Computed values

formula; space group; theory; remark; magnetic moment [μB/atom]; measured
Mn2Sc3AlO8; P4_332; r2SCANh; -; 0.00; -
RuPtAs; Fm-3m; r2SCAN+rVV10; -; 0.00; -
Hf6N7; P-3m1; r²SCAN; -; 0.00; -
WBTe3; P-3m1; r2SCAN+D4; -; 0.00; -
AgCrSe2; R3m; r2SCANh; -; 0.00; saturation moment per atom 0.7 μB (hexagonal delafossite-type, polar R3m, single crystal, in a saturating field, pulsed-field magnetization)
PbCu2SiS4; Ama2; HSE; -; 0.00; -
CdZn2I5; C2/m; r2SCAN+rVV10; -; 0.00; -
AsSeF; Pmn21; r2SCAN+rVV10; -; 0.00; -
PrOs2; Fd-3m; r2SCAN+rVV10; 4f moments left out; 0.00; PrOs2 (P63/mmc): saturation moment per atom 0.487 μB
BaY2Hf4Se12; P-31m; r2SCAN+rVV10; -; 0.00; -
LaBiO2Se; Amm2; r²SCAN; -; 0.00; -
LiTaB3; R-3m; r2SCAN+rVV10; -; 0.00; -